DFT results

Q: What does DFT (LDA) give for P substituting for B (site 1 of 2) in ScTaB4 in Pmmm (25% P)?
A: The density of states within about 0.4 eV of the Fermi level is 0.388 states/eV per atom.

Task: estimate the PET-OMAD-S (machine-learned potential) result for a (001) slab of tin selenide SnSe2 in Fd-3m, No. 227 (5.5 Å slab).
Answer: surface energy 0.3 J/m²

Task: estimate the DFT (LDA) result for a (0001) slab of C40 TaSi2 in P6_222, No. 180 (8.7 Å slab).
Answer: surface energy 2.7 J/m²

Task: estimate the PET-OMAD-S+D3(BJ) (machine-learned potential) result for a neutral S vacancy in a sheet of WSSe (36-atom cell, from the pure elements).
Answer: defect formation energy 3.6 eV

Task: estimate the r2SCAN+D3(BJ) result for a 2D form of ordered GaSe0.25S0.75 in Cm, No. 8 (N = 2 layers).
Answer: cleavage energy 0.3 J/m²

Task: estimate the DFT-PBE result for a (100) slab of ordered Cd0.2Hg0.8Te in I-4m2, No. 119 (9.4 Å slab).
Answer: ionization potential 5.0 eV

Task: estimate the MACE-MPA-0 (machine-learned potential) result for Zn incorporated on the Rh sublattice in Ir-Rh-Al compound IrRhAl4 in I4/mmm, No. 139 (1 of 4 replaced).
Answer: substitution energy 2.7 eV

Q: What does DFT-PBE give for alpha-quartz SiO2 in P3_221, No. 154?
A: The energy of formation is -2.7 eV per atom.
Experiment gives SiO2 (P3221) a formation enthalpy of -910.9 kJ/mol, or -3.147 eV/atom (298 K, Kubaschewski thermochemical tables).

Task: estimate the DFT-PBEsol result for the neutral Ga vacancy in strontium gallium vanadium oxide Sr2GaVO6 in Fm-3m, No. 225 (40-atom supercell) (remark: doubtful: the moment doesn't fit the electron count, so bands are partly filled on this k-mesh).
Answer: calculated widest gap near the Fermi level 1.444 eV and calculated gap between filled and empty levels 0.000 eV

Q: What does AM05 give for a (001) slab of α-Ta (6.6 Å slab)?
A: The work function is 3.8 eV.
As measured, the (001) surface of Ta (Im-3m) has a work function of 4.15 eV (single crystal, (001) face).

Q: What does DFT-r2SCAN give for AuBr in P42/ncm?
A: The calculated widest gap near the Fermi level is 1.838 eV and the calculated gap between filled and empty levels is 1.838 eV.

Q: What does PET-OMat-S (machine-learned potential) give for a (11-20) slab of ordered InP0.8As0.2 in R3m, No. 160 (8.5 Å slab)?
A: The surface energy is 0.5 J/m².

Task: estimate the MACE-MPA-0+D3(BJ) (machine-learned potential) result for ordered Ga0.5Al0.5As0.75P0.25 in Pm, No. 6.
Answer: volume 22 Å³ per atom

Q: What does DFT (LDA) give for a neutral Zr-on-Si antisite (site 2 of 2) in SnZrGe2Si2N8 in Pm (28-atom cell, from the pure elements)?
A: The defect formation energy is 0.6 eV.

Q: What does PBE+D3(BJ) give for Te incorporated on the Bi sublattice (site 3 of 4) in ordered BiI0.75Br0.25 in Cm, No. 8 (1 of 12 replaced)?
A: The calculated gap between filled and empty levels is 0.000 eV.

Q: What does DFT (LDA) give for a (111) slab of C in Fd-3m, No. 227 (4.1 Å slab, dangling bonds saturated with H)?
A: The ionization potential is 4.3 eV.